Calculated properties

Crystal & Space group & Case & Method & Result & experiment \\
\hline
BeZnSeTe & No. 156 & - & GGA-PBEsol & lattice parameter a 3.966 Å; lattice constant c 6.526 Å; volumetric mass density 5.248 g/cm^3; mean nearest-neighbour distance 2.332 Å; d$_{min}$(Be–first shell) 2.224 Å; longest center-to-vertex distance in the Be coordination polyhedron 2.435 Å & - \\
Ti$_{3}$MoAl$_{2}$N$_{2}$ & No. 156 & - & GGA-PBEsol & lattice parameter a 2.967 Å; lattice constant c 13.47 Å; volumetric mass density 5.199 g/cm^3; mean nearest-neighbour distance 2.243 Å & - \\
Heusler ScNi$_{2}$Ga & - & - & GGA-PBEsol & lattice parameter a 5.963 Å; volumetric mass density 7.271 g/cm^3; mean nearest-neighbour distance 2.582 Å & a = 6.025 Å (diffraction) \\
galena (PbS) & Fm-3m & - & GGA-PBEsol & lattice parameter a 5.903 Å; volumetric mass density 7.726 g/cm^3; mean nearest-neighbour distance 2.951 Å; average distance d$_{avg}$ from S to the 6 nearest atoms 2.951 Å & a = 5.936 Å (halite, 298 K), density = 7.58 g/cm³ (galena) \\
ordered InP$_{0.5}$As$_{0.5}$ & No. 122 & - & GGA-PBEsol & lattice parameter a 5.984 Å; lattice constant c 11.96 Å; volumetric mass density 5.204 g/cm^3; mean nearest-neighbour distance 2.572 Å & - \\
Mg$_{2}$FeH$_{6}$ & No. 225 & - & r²SCAN & lattice parameter a 6.345 Å; volumetric mass density 2.873 g/cm^3; mean nearest-neighbour distance 1.701 Å & a = 6.447 Å (cubic, powder, diffraction), density = 2.74 g/cm³ \\
β-LiAl & Fd-3m & +1.5% uniaxial strain along [111] & GGA-PBEsol & lattice parameter a 6.344 Å; volumetric mass density 1.765 g/cm^3; mean nearest-neighbour distance 2.736 Å; d$_{min}$(Li–first shell) 2.734 Å; longest center-to-vertex distance in the Li coordination polyhedron 2.785 Å; mean transverse strain ε$_{trans}$ -0.173 % & unstrained LiAl (δ, cubic, Fd-3m): density = 1.725 g/cm³; unstrained LiAl (NaTl type, Fd-3m): a = 6.367 Å (300 K) \\
bcc K & - & at 1 GPa & GGA-PBEsol & lattice parameter a 4.899 Å; volumetric mass density 1.105 g/cm^3; mean nearest-neighbour distance 4.242 Å; d$_{min}$(K–first shell) 4.242 Å; longest center-to-vertex distance in the K coordination polyhedron 4.242 Å; volume change -17.21 % & K (Im-3m) at ambient pressure: a = 5.344 Å; K (cubic, Im-3m) at ambient pressure: density = 0.86 g/cm³ (293 K) \\
wurtzite ZnO & No. 186 & at 4 GPa & GGA-PBEsol & lattice parameter a 3.210 Å; lattice constant c 5.180 Å; volumetric mass density 5.847 g/cm^3; mean nearest-neighbour distance 1.956 Å; d$_{min}$(Zn–first shell) 1.956 Å; longest center-to-vertex distance in the Zn coordination polyhedron 1.963 Å & ZnO (P63mc) at ambient pressure: a = 3.249, c = 5.206 Å; ZnO (zincite, P63mc) at ambient pressure: density = 5.68 g/cm³ (from specific gravity) \\
bcc Rb & - & at 6 GPa & GGA-PBEsol & lattice parameter a 4.481 Å; volumetric mass density 3.156 g/cm^3; mean nearest-neighbour distance 3.880 Å; d$_{min}$(Rb–first shell) 3.880 Å; longest center-to-vertex distance in the Rb coordination polyhedron 3.880 Å; volume change -47.81 % & Rb (bcc, Im-3m) at ambient pressure: density = 1532 kg/m³ (293 K); Rb (α, cI2, Im-3m) at ambient pressure: a = 5.703 Å (298 K) \\
rock-salt RbCl & Fm-3m & - & GGA-PBEsol & lattice parameter a 6.543 Å; volumetric mass density 2.867 g/cm^3; mean nearest-neighbour distance 3.272 Å; average distance d$_{avg}$ from Rb to the 6 nearest atoms 3.272 Å & a = 6.58 Å, density = 2.8 g/cm³ (cubic, given as specific gravity) \\
RhNiAl$_{2}$ & No. 123 & - & GGA-PBEsol & lattice parameter a 2.930 Å; lattice constant c 5.812 Å; volumetric mass density 7.176 g/cm^3; mean nearest-neighbour distance 2.513 Å & - \\